Within r2SCAN meta-GGA, CoAu3In3Sn (space group Pmm2) (spins ferromagnetic) is found to have a net magnetization of 0.18 μB per atom. Within PBEsol+SOC, ScFeC2 (space group P4/nmm) is found to have a net magnetization of 0.19 μB per atom. Within r2SCAN meta-GGA, Sc4ZrFe5 (space group P4/mmm) (at 6 GPa) (remark: doubtful: the run may have ended in a false, metastable or unconverged electronic or spin state) is found to have a net magnetization of 0.40 μB per atom. MnPtNi2 (space group P4/mmm) (at 2.5 GPa) was studied in HSE06 hybrid DFT, where its net magnetization equals 1.55 μB per atom. Within r2SCAN+rVV10, MnTiTe4 (space group #164) is found to have a net magnetization of 0.52 μB per atom. Within rVV10, UPSe (space group #129) is found to have a net magnetization of 0.78 μB per atom. Experiment gives UPSe (I4/mmm) a saturation moment per atom of 0.3433 μB (5 K, spontaneous moment from easy-axis magnetisation). Within TASK, MoTlOCl4 (space group C2) is found to have a net magnetization of 0.14 μB per atom. Co2FeHf3 (space group #123) was studied in PBEsol+SOC (remark: doubtful), where its net magnetization equals 0.21 μB per atom. Mn2Sc (space group #227) (lattice parameters set to HoMn2 values) was studied in DFT (PBEsol) (remark: doubtful), where its net magnetization equals 0.16 μB per atom. Ca2IrInO6 (space group C2/m) (on the lattice of Sr2IrInO6) was studied in DFT (PBEsol), where its net magnetization equals 0.19 μB per atom. Within DFT (PBEsol), IrFeMoSi (space group #160) is found to have a net magnetization of 0.00 μB per atom. Within TASK, Nb2CoLaO7Br (space group #123) (under biaxial strain of -1.5% in the (001) plane) is found to have a net magnetization of 0.25 μB per atom.